compound; symmetry; system; theory; result; lab value
aluminum nitride AlN; Fm-3m, cubic; under biaxial strain of -1.5% in the (111) plane; r2SCAN; "a-axis lattice constant 3.997 angstrom; theoretical density 4.266 g/cm³; mean nearest-neighbour distance 1.998 angstrom; min. Al–1NN distance 1.998 angstrom; distance from aluminum to the furthest atom in its first coordination sphere 1.998 angstrom; out-of-plane strain ε_⊥ for the (111) orientation 0.217 %"; "unstrained AlN (Fm-3m): a = 4.045 Å (powder); unstrained AlN (wurtzite, P63mc): density 3.3 g/cm³ (298 K)"
Pb5 Se4 Te1; C2/m, monoclinic; -; r2SCAN; "a-axis lattice constant 14.65 angstrom; b 4.418 angstrom; length of lattice vector c 10.83 angstrom; theoretical density 8.054 g/cm³; mean nearest-neighbour distance 3.089 angstrom; β angle of the conventional unit cell 119.5 deg"; -
Y3Au2Zn intermetallic; P4/mmm, tetragonal; -; r2SCAN; "a-axis lattice constant 3.589 angstrom; length of lattice vector c 10.67 angstrom; theoretical density 8.772 g/cm³; mean nearest-neighbour distance 3.085 angstrom; Y–neighbour distance averaged over the 8 closest atoms 3.099 angstrom"; -
Hf2 N2 Se1; P6_3/mmc, hexagonal; under biaxial strain of +1.5% in the (0001) plane; HSE06; "a-axis lattice constant 3.669 angstrom; length of lattice vector c 13.04 angstrom; theoretical density 10.14 g/cm³; mean nearest-neighbour distance 2.290 angstrom; min. N–1NN distance 2.136 angstrom; distance from nitrogen to the furthest atom in its first coordination sphere 2.157 angstrom"; -